First-principles data

Sr4N2HBr [R-3m] by PET-OMAD-S+D3(BJ) (machine-learned potential) (remark: without LO-TO splitting) => maximum zone-center phonon frequency (no LO-TO splitting) 829 cm⁻¹
In4GaP3Sb2 [R3m, no. 160], (11-20) in-plane biaxial strain of +0.8% by r²SCAN (remark: without LO-TO splitting) => maximum zone-center phonon frequency (no LO-TO splitting) 316 cm⁻¹
PtB (platinum monoboride) [P-3m1, no. 164] by GGA-PBEsol (remark: without LO-TO splitting) => maximum zone-center phonon frequency (no LO-TO splitting) 676 cm⁻¹
BaSrWMoO8 [I-4] by r²SCAN (remark: without LO-TO splitting) => maximum zone-center phonon frequency (no LO-TO splitting) 940 cm⁻¹
Mn2FePd [Pmm2], at 4 GPa by HSE (remark: doubtful: the cells may be in different spin or electronic states, so their differences needn't come from the stated change; without LO-TO splitting) => maximum zone-center phonon frequency (no LO-TO splitting) 278 cm⁻¹
RbCuC2 [P4/mmm, no. 123] by GGA-PBEsol (remark: without LO-TO splitting) => maximum zone-center phonon frequency (no LO-TO splitting) 1957 cm⁻¹; vs measured: RbCuC2 (P42/mmc): highest zone-centre phonon = 1949 cm⁻¹ (powder, FT-Raman)
Na2TlAsSe4 [I-42m, no. 121] by PET-OMat-S (machine-learned potential) (remark: without LO-TO splitting) => maximum zone-center phonon frequency (no LO-TO splitting) 274 cm⁻¹
Mg2GaSi [Amm2, no. 38], uniaxially strained by -2.25% along [100], zero transverse strain by SevenNet-l3i5 (machine-learned potential) (remark: without LO-TO splitting) => maximum zone-center phonon frequency (no LO-TO splitting) 298 cm⁻¹
Cd5S4Se [I-4, no. 82] by GGA-PBEsol (remark: without LO-TO splitting) => maximum zone-center phonon frequency (no LO-TO splitting) 289 cm⁻¹
BaLaAuS3 [Cmcm] by GGA-PBEsol (remark: without LO-TO splitting) => maximum zone-center phonon frequency (no LO-TO splitting) 277 cm⁻¹
RuCu4 [R-3m, no. 166] by HSE (remark: without LO-TO splitting) => maximum zone-center phonon frequency (no LO-TO splitting) 233 cm⁻¹
HgAlTeBr [P3m1, no. 156] by MACE-MPA-0 (machine-learned potential) (remark: doubtful: it relaxed to a cell whose proportions differ from the given one's by over 8%; without LO-TO splitting) => maximum zone-center phonon frequency (no LO-TO splitting) 425 cm⁻¹
TaBiO5 [C2/c, no. 15] by GGA-PBEsol (remark: without LO-TO splitting) => maximum zone-center phonon frequency (no LO-TO splitting) 892 cm⁻¹
Ag2HgGeS2TeSe [P1, no. 1], at the lattice parameters of Ag2HgSnS2TeSe by r²SCAN (remark: without LO-TO splitting) => maximum zone-center phonon frequency (no LO-TO splitting) 331 cm⁻¹
Li2CdGeSe2Te2 [Fmm2, no. 42], (010) in-plane biaxial strain of -1% by PET-OMat-S+D3(BJ) (machine-learned potential) (remark: without LO-TO splitting) => maximum zone-center phonon frequency (no LO-TO splitting) 425 cm⁻¹
Ag2Al2SSe3 [C2] by LDA (remark: without LO-TO splitting) => maximum zone-center phonon frequency (no LO-TO splitting) 430 cm⁻¹
Bi2O2Se [I4/mmm], +1.2% shear strain between [100] and [001] by r²SCAN (remark: without LO-TO splitting) => maximum zone-center phonon frequency (no LO-TO splitting) 435 cm⁻¹
BaCaOS [P63mc, no. 186] by SevenNet-l3i5 (machine-learned potential) (remark: without LO-TO splitting) => maximum zone-center phonon frequency (no LO-TO splitting) 548 cm⁻¹
NiPdAg4 [Pmmm, no. 47] by HSE (remark: without LO-TO splitting) => maximum zone-center phonon frequency (no LO-TO splitting) 188 cm⁻¹
PtPbF6 [R-3] by GGA-PBEsol (remark: without LO-TO splitting) => maximum zone-center phonon frequency (no LO-TO splitting) 580 cm⁻¹
Y3PdAg2 [P4/mmm, no. 123], at the lattice parameters of Y3PdZn2 by r²SCAN (remark: without LO-TO splitting) => maximum zone-center phonon frequency (no LO-TO splitting) 172 cm⁻¹
Ag2CuPbTe4 [I-42m, no. 121] by r²SCAN (remark: without LO-TO splitting) => maximum zone-center phonon frequency (no LO-TO splitting) 176 cm⁻¹
WRu2Ni [P4/mmm, no. 123], at the lattice parameters of NbRu2Ni by GGA-PBEsol (remark: without LO-TO splitting) => maximum zone-center phonon frequency (no LO-TO splitting) 220 cm⁻¹
GaAl3B2P6 [P3m1, no. 156] by r²SCAN (remark: without LO-TO splitting) => maximum zone-center phonon frequency (no LO-TO splitting) 760 cm⁻¹
Mg2STe [P3m1, no. 156] by GGA-PBEsol (remark: without LO-TO splitting) => maximum zone-center phonon frequency (no LO-TO splitting) 344 cm⁻¹
Sc2Ru4BCSi2 [Amm2, no. 38] by r²SCAN (remark: without LO-TO splitting) => maximum zone-center phonon frequency (no LO-TO splitting) 604 cm⁻¹
Sr2CN2BrI [Cm, no. 8] by r²SCAN (remark: without LO-TO splitting) => maximum zone-center phonon frequency (no LO-TO splitting) 2027 cm⁻¹
Ca5S4Se [C2/m, no. 12] by GGA-PBEsol (remark: without LO-TO splitting) => maximum zone-center phonon frequency (no LO-TO splitting) 276 cm⁻¹
Ti2Co [I4/mmm], at 8 GPa by r²SCAN (remark: without LO-TO splitting) => maximum zone-center phonon frequency (no LO-TO splitting) 365 cm⁻¹
YNiSiN [P4/nmm, no. 129] by SevenNet-l3i5 (machine-learned potential) (remark: without LO-TO splitting) => maximum zone-center phonon frequency (no LO-TO splitting) 714 cm⁻¹
Cu2ZnCl4 [P-42m], on the lattice of Cu2ZnBr4 by r²SCAN (remark: without LO-TO splitting) => maximum zone-center phonon frequency (no LO-TO splitting) 249 cm⁻¹
TiFeNiAl [F-43m, no. 216] by PET-OMat-S (machine-learned potential) (remark: without LO-TO splitting) => maximum zone-center phonon frequency (no LO-TO splitting) 330 cm⁻¹